Calculations on Rb3Na2CuSb2 (space group R-3m) with DFT-HSE06 yield a calculated minimum direct energy gap of 1.94 eV and a calculated band-gap energy (incl. SOC) of 1.28 eV.
Calculations on Ca2HfGeO6 (space group P21/c) with DFT-HSE06 yield a calculated minimum direct energy gap of 6.40 eV, a volumetric mass density of 6.16 g/cc and a formation energy ΔEcp relative to the most competing phases of 55 meV atom⁻¹.
Calculations on AgSO4 (space group Pnma) with DFT-HSE06 yield a calculated minimum direct energy gap of 1.80 eV.
Calculations on WMoSe4 (space group Pm) with DFT-HSE06 yield a calculated minimum direct energy gap of 1.82 eV. In experiments on WMoSe4 (alloy, P63/mmc), the smallest direct gap is 1.6 eV (80 K, reflectance).
With DFT-HSE06, we obtain for Ba2MoO5 (space group Pnma) a calculated minimum direct energy gap of 3.52 eV.
With DFT-HSE06, we obtain for Cs2InAsTe (space group Pbcm) a calculated minimum direct energy gap of 1.92 eV.
Calculations on K3Bi3Se4S2 (space group P-3m1) with DFT-r2SCAN yield a calculated minimum direct energy gap of 1.57 eV.
With DFT-HSE06, we obtain for Ba2H2Te (space group I4/mmm) a calculated minimum direct energy gap of 2.50 eV.